Computed values

Task: estimate the LDA (VWN) result for AgLaSb (P$\bar{6}$m2).
Answer: density of states N(E) averaged over approximately E$_F$ ± 0.2 eV 0.830 states/eV per atom and Fermi-surface average of v$_F$ 3.134 10⁵ m/s

Q: What does r²SCAN give for Bi$_2$Cd$_2$NaK (P4mm) (at the lattice parameters of KNaMg$_2$Bi$_2$)?
A: The average distance from each atom to its closest neighbor is 3.187 Å and the ⟨d⟩ from the Cd site to its 4 NNs is 3.040 Å.

Q: What does MS2 give for Zn$_2$Mg$_3$Ag (Amm2)?
A: The calculated bandgap is 0.0 eV.

Q: What does DFT-LDA give for AuCo$_2$Fe$_2$Ti (Imm2) ((001) plane strained biaxially by -1%) (remark: doubtful)?
A: The magnetization M is 1.0 μB per atom.

Task: estimate the MACE-MPA-0 (machine-learned potential) result for 8H-ZnS ((10$\bar{1}$0) plane strained biaxially by -1.2%).
Answer: lowest zone-center optical phonon frequency (negative if imaginary) 31.78 1/cm

Q: What does GGA-PBEsol give for In$_6$CdSr$_3$O$_{12}$Te (R3m)?
A: The bulk elastic modulus is 45 GPa.

Q: What does OFR2 give for hcp Ir (P63/mmc) (+1.2% biaxial strain in the (11-20) plane)?
A: The calculated bandgap is 0.0 eV.
In experiments on unstrained Ir (Fm-3m), the band gap is 0 eV (a metal, no gap).

Q: What does MS2 give for Mg2YAg (F-43m)?
A: The volume is 22 Å³/atom.

Q: What does GGA-PBEsol give for ZrSi (Pm$\bar{3}$m)?
A: The volume is 18 Å³/atom.
Experimentally, ZrSi (Cmcm) has a volume of 17.49 Å³/atom (diffraction).

Q: What does r2SCAN+D3(BJ) give for ZnAgPO$_4$ (I$\bar{4}$) ((001) plane strained biaxially by +1.6%)?
A: The static dielectric constant ε$_0$ is 7.

Q: What does PET-OMat-S (machine-learned potential) give for Zn$_4$TiZr (F$\bar{4}$3m) ((001) plane strained biaxially by +0.75%)?
A: The volume is 16 Å³/atom.

Q: What does GGA-PBEsol give for GeSiC2 (R3m) (-0.5% uniaxial strain along [0001]) (remark: without LO-TO splitting)?
A: The highest optical phonon frequency at Γ is 934 1/cm.

Task: estimate the HSE result for KRbCs$_2$ClF$_3$ (Pm).
Answer: calculated bandgap 6.6 eV

Q: What does GGA-PBEsol give for Ga$_2$AgZr (P4/mmm) ((001) plane strained biaxially by -1.5%)?
A: The volume is 17 Å³/atom.

Task: estimate the GGA-PBEsol result for Zn$_3$CdS$_3$Se (R3m).
Answer: volume 21 Å³/atom

Q: What does DFT-LDA give for CuMg (Cmcm) (at the lattice parameters of MgZn)?
A: The density of states N(E) averaged over approximately E$_F$ ± 0.2 eV is 0.349 states/eV per atom and the Fermi-surface average of v$_F$ is 9.378 10⁵ m/s.

Q: What does r2SCAN+SOC give for Bi$_2$Ru$_3$Ti$_2$ (R3m)?
A: The E$_f$ is -0.2 eV atom⁻¹.

Task: estimate the SevenNet-0 (machine-learned potential) result for BaAgSi3 (I4mm).
Answer: elastic stiffness coefficient c$_{44}$ 15.54 GPa, Poisson's ratio (Voigt–Reuss–Hill average) 0.407, speed of sound (longitudinal, polycrystalline) 4.032 km s⁻¹, transverse elastic wave velocity in the polycrystal 1.597 km s⁻¹ and Θ$_D$ (elastic) 193.8 K

Task: estimate the r²SCAN result for Al$_5$In$_2$As$_5$P$_2$ (R3m).
Answer: CBM effective mass 0.34 m0

Q: What does PET-OMat-S+D3(BJ) (machine-learned potential) give for Zn$_2$HgCdSe$_4$ (P$\bar{4}$2m)?
A: The E$_f$ is -0.5 eV atom⁻¹.

Q: What does HSE give for ZrBaN$_2$O$_8$ (P$\bar{3}$m1)?
A: The volume is 13 Å³/atom.

Q: What does MACE-MPA-0 (machine-learned potential) give for Pt$_2$Ta (I4/mmm) (remark: without LO-TO splitting)?
A: The highest optical phonon frequency at Γ is 168 1/cm.

Task: estimate the DFT-LDA result for Al$_2$ZnTe$_4$ (P$\bar{4}$2m).
Answer: volume 29 Å³/atom

Task: estimate the DD-r2SCANH result for HgRb$_4$Sb$_2$ (R$\bar{3}$m).
Answer: calculated bandgap 1.8 eV

Task: estimate the r²SCAN result for Au$_2$Pd$_4$MnMgN$_2$ (I4/mmm) (remark: not the ground state).
Answer: density of states N(E) averaged over approximately E$_F$ ± 0.2 eV 0.326 states/eV per atom, spin polarisation near the Fermi level 0.92 % and largest local spin magnetic moment μ$_{spin}$ 3.333 μB

Task: estimate the r²SCAN result for MoCuZn2 (P4/mmm).
Answer: volume 13 Å³/atom

Task: estimate the GGA-PBEsol result for SnSiO$_4$ (P222$_1$).
Answer: calculated minimum vertical band gap 2.920 eV

Q: What does HSE give for Zn$_2$CdMgS$_4$ (P$\bar{4}$2m) (at the lattice parameters of MgCdZn$_2$Se$_4$)?
A: The calculated bandgap is 2.6 eV.

Q: What does GGA-PBEsol give for ZnIr$_3$W$_2$ (P4/mmm)?
A: The bulk elastic modulus is 299 GPa.

Task: estimate the GGA-PBEsol result for Ga$_2$Ba$_3$O$_6$ (I4/mmm).
Answer: static dielectric constant ε$_0$ 19

Q: What does GGA-PBEsol give for Co$_5$MnP (P4/mmm) (remark: without LO-TO splitting)?
A: The highest optical phonon frequency at Γ is 430 1/cm.

Task: estimate the GGA-PBEsol result for ZnCd5S2Te4 (P3m1).
Answer: elastic stiffness coefficient c$_{33}$ 83.05 GPa, elastic stiffness coefficient c$_{44}$ 12.22 GPa, Poisson's ratio (Voigt–Reuss–Hill average) 0.354, speed of sound (longitudinal, polycrystalline) 3.468 km s⁻¹, transverse elastic wave velocity in the polycrystal 1.648 km s⁻¹ and Θ$_D$ (elastic) 178.0 K